First-principles data

With PBEsol, harmonic, on the crystal relaxed again in that, we obtain for Nb₂CAs MAX phase (remark: without LO-TO splitting) a highest Γ-point phonon frequency of 627 1/cm.
Calculations on SmPO₄ [P2₁/c] with LDA (remark: 4f levels left out) yield a theoretical minimum direct band gap of 5.96 eV.
As measured, Sr(NO3)2 (Pa-3) has a refractive index of 1.586 (single crystal, at 589 nm). With r²SCAN, we obtain for Sr(NO3)2 [Pa-3] (remark: of the electrons alone, at long wavelengths) a refr. index of 1.57 and a Δn of 0.000.
Experiment gives In2Te3 (F-43m) a smallest direct gap of 1.14 eV (298 K). With HSE06 with spin-orbit coupling, we obtain for In₂Te₃ [Imm2] (based on the r²SCAN-rVV10 crystal structure) a theoretical minimum direct band gap of 0.85 eV.
In experiments on CoZrSb (F-43m), the Young's modulus is 207 GPa (sound velocities). Calculations on half-Heusler CoZrSb with r2SCAN+D3 yield a rigidity modulus μ of the isotropic aggregate of 89.6 GPa, a polycrystalline Young's modulus E of 225 GPa, a polycrystalline Poisson's ratio ν of 0.253, a C11 of 305 GPa, a C12 of 74.6 GPa and a C13 of 74.6 GPa.
Calculations on MgCu2-type Al₂Gd with vdW-DF3-opt2 yield a mean atomic volume of 20.3 Å3/atom.
With GGA-PBEsol, we obtain for pyrite-type ZnS₂ an E_form of -0.43 eV per atom.
Calculations on ZnSO4·7H2O [P212121] with PBE+D3 yield a K_0 of 29 GPa.
In experiments on KI (Fm-3m), the zone-centre TO phonon is 101 cm⁻¹ (table mostly at 300 K). With PET-OMAD, harmonic, on a structure that the potential relaxed and DFT didn't, we obtain for KI [Fm-3m] a TO phonon frequency at Γ of 93.1 1/cm.
With HSE06, corrected for spin-orbit coupling, we obtain for CaI2 [P-3m1] a theoretical minimum direct band gap of 5.04 eV.
Calculations on chalcopyrite FeCuS₂ with vdW-DF-cx (remark: the same as without the splitting, since it is a metal in vdW-DF-cx) yield a maximum Gamma-point phonon wavenumber with the LO-TO correction of 379 1/cm.
Experimentally, HgIn2Se4 (I-4) has a band gap of 1.58 eV (experimental column of Table 2). With AM05, we obtain for HgIn2Se4 [I-4] a theoretical minimum direct band gap of 0.65 eV.
Calculations on AlBr₃ [P2₁/c] with BLYP (remark: it relaxed far from the starting structure) yield a theoretical band gap of 4.58 eV.
Calculations on TbB₄ [P4/mbm] with r2SCANh yield a rigidity modulus μ of the isotropic aggregate of 156 GPa, a polycrystalline Young's modulus E of 366 GPa, a polycrystalline Poisson's ratio ν of 0.176, a C11 of 475 GPa, a C12 of 75.0 GPa and a C13 of 33.6 GPa.
With B3LYP, we obtain for TiMnO₃-I (remark: the highest of several in any direction) a wavenumber of the LO mode at the zone centre of 749 1/cm.
Measurements on GaRh (Pm-3m) find a volume of 13.55 Å³/atom (diffraction). Calculations on B2 GaRh with rev-vdW-DF2 yield a mean atomic volume of 13.8 Å3/atom.